We ran revTPSS on Mn3Al4 in Immm and found that its formation enthalpy is -0.2 eV atom⁻¹.
We ran r2SCAN meta-GGA on MgPd14Sn in P4/mmm, tetragonal and found that its volume per atom is 15 Å³/atom.
We ran r2SCAN meta-GGA on Th2Al2C3 in Pnnm, orthorhombic and found that its calculated band gap is 0.0 eV.
When CaAl2Se2S2 in Fddd, orthorhombic is calculated with HSE06 hybrid DFT, the volume per atom is 24 Å³/atom.
We ran r2SCAN+rVV10 on the (111) surface of LaPd2Al2 in P4/nmm and found that its surface energy γ is 1.5 J/m2.
Experiment gives Zn3WN4 (Pmn21) a band gap of 4.0 eV (powder, diffuse reflectance). We ran HSE06 hybrid DFT on cation-ordered wurtzite Zn3WN4 and found that its calculated minimum direct energy gap is 4.06 eV and its calculated band gap in the presence of spin-orbit coupling is 3.83 eV.
When La2Sn2O7 in P21/m is calculated with r2SCAN+rVV10, the density is 5.60 g/cm³, the energy relative to the most stable decomposition products is 292 meV/atom and the cohesive energy is 5.80 eV atom⁻¹.
When cubic pyrochlore Cd2Nb2O7 (compare: mixture) is calculated with DFT-LDA, the calculated LDA band gap is 1.97 eV.
When CsAsTe2 in P2_1/c, monoclinic is calculated with r2SCAN+rVV10, the net spin moment is 0.0 μB per atom.
When a neutral Se vacancy in In2SeS in P3m1 (Se-rich) is calculated with r2SCAN+rVV10, the formation enthalpy is 2.4 eV.
When spinel AlV2O4 in Fd-3m, cubic is calculated with r2SCAN meta-GGA, the modulus of rigidity is 92 GPa and the Young's modulus (Y) is 241 GPa.
We ran r2SCAN meta-GGA on the (102) surface of CdIn2SnN4 in I-42m and found that its surface energy γ is 1.5 J/m2.
When Hf2CuN in Cmcm is calculated with DFT (PBEsol), the modulus of rigidity is 91 GPa and the Young's modulus (Y) is 234 GPa.
We ran r2SCAN meta-GGA on CaEuIn in Pnma and found that its density is 5.13 g/cm³, its cohesive energy is 2.68 eV atom⁻¹ and its total density of states (TDOS) at E_F is 0.554 per eV per atom.
We ran r2SCAN meta-GGA on Pd23CuSb12Te12 in R3, rhombohedral and found that its formation enthalpy is -0.4 eV atom⁻¹.
When Ti3Ga2O in P4_132, cubic is calculated with r2SCAN meta-GGA, the formation enthalpy is -1.3 eV atom⁻¹.